Tl2Cu2SiSe4 (Ibam) by HSE06 → calculated band-gap energy 1.12 eV
tetragonal cobalt rhodium phosphide CoRh₃P₂ (P-4m2) by r2SCAN → calculated band-gap energy 0.00 eV
tetragonal NOPa (P4/nmm) by HSE06 → calculated band-gap energy 2.91 eV
tetragonal lanthanum oxyiodide (LaOI) (P4/nmm) by HSE06 → calculated band-gap energy 4.64 eV [lab value: band gap = 4.82 eV (powder, diffuse reflectance)]